| Formula | Space group | Case | Theory | Remark | Result | measured |
|---|---|---|---|---|---|---|
| Sr2MgHg3Bi4 | P3m1 | - | r2SCAN+rVV10 | - | net magnetic moment μ 0.00 Bohr magnetons per atom | - |
| Ag2HgSnS4 | I-4 | - | r2SCAN+rVV10 | - | incompressibility 60 GPa | - |
| TiNiP | Pnma | - | DFT (PBEsol) | - | cell volume per atom 12.1 Å3/atom | - |
| Na2C2 | P4_2/mnm | - | r2SCAN meta-GGA | - | net magnetic moment μ 0.00 Bohr magnetons per atom | - |
| Mn3VO4 | Pm-3m | - | PBE+U | - | cell volume per atom 11.2 Å3/atom | - |
| Yb2SbF7 | Cmcm | - | DFT (PBE) | - | net magnetic moment μ 0.00 Bohr magnetons per atom | - |
| diaboleite (Pb2Cu(OH)4Cl2) | - | - | r2SCAN+rVV10 | - | net magnetic moment μ 0.00 Bohr magnetons per atom | - |
| Sr5La2V2O11 | I4/mmm | - | r2SCAN+U | - | E_f -3.12 eV/atom | - |
| NaCaYF6 | P3 | - | HSE06 hybrid DFT | - | computed band gap E_g 10.07 eV | - |
| LuCuOTe | P4/nmm | - | r2SCAN+rVV10 | - | net magnetic moment μ 0.00 Bohr magnetons per atom | - |
| FeTa2O6 | Immm | - | DFT (PBE) | - | crystal density 7.66 g cm⁻³; energy above the convex hull of competing phases 82 meV/atom; cohesive energy (E_coh) 6.81 eV/atom | FeTa2O6 (skogbolite, tetragonal, P42/mnm): density = 7.8 g/cm³ (specific gravity of mineral) |
| ErMgF5 | Immm | - | r2SCAN meta-GGA | 4f moments left out | net magnetic moment μ 0.00 Bohr magnetons per atom | - |
| VCl4 | P2/m | bands: r2scan | r2SCAN meta-GGA | - | frontier d-band width W 1.35 eV; largest hopping integral in the frontier d bands 0.128 eV; frontier d-level spread 0.57 eV | - |
| Be | P6_3/mmc | without spin polarization | DFT (PBE) | - | incompressibility 123 GPa | Be (phase not stated): bulk modulus = 115.4 GPa (single crystal, 100 K, Reuss value from measured single-crystal elastic constants) |
| Rb2MnCl4 | I4/mmm | - | r2SCAN+U | - | cell volume per atom 29.7 Å3/atom | volume = 29.40 Å³/atom (diffraction) |
| GdYb2Mg2 | I4/mmm | - | DFT (PBE) | - | maximum local magnetic moment 7.21 μ_B; volume magnetization μ_0M 0.00 T; modulus of the electron spin polarization P(E_F) 0.0 %; energy of the lowest non-ferromagnetic order relative to the ferromagnetic state -4 meV per magnetic atom | - |